According to PBEsol, Ga₄Pt₂RhBa (space group R3̄m) has a volume of 19 Å³ per atom.
Measurements on SnO (P4/nmm) find a volume of 18.13 Å³/atom (296 K, diffraction). According to r²SCAN+rVV10, tin monoxide (space group Pmn2₁) has a volume of 19 Å³ per atom.
According to r2SCAN, Al₄Fe₅W (space group P4/mmm) has a volume of 13 Å³ per atom.
At the PET-OMat-S (machine-learned potential) level, Pd₅Fe₃ (space group Cmmm) shows a volume of 13 Å³ per atom.
At the BEEF-vdW level, As4SeS3Br4 (space group Cm) shows a volume of 30 Å³ per atom.
At the HSE06 level, Mn₄Ti₆ZrHf (space group I4/mmm) shows a volume of 15 Å³ per atom.
At the r²SCAN+D3(BJ) level, BaCa₂La₃Ge₃Sn₃ (space group C2) shows a volume of 29 Å³ per atom.
At the vdW-DF3-opt1 level, Y5Ag (space group P4/mmm) shows a volume of 28 Å³ per atom.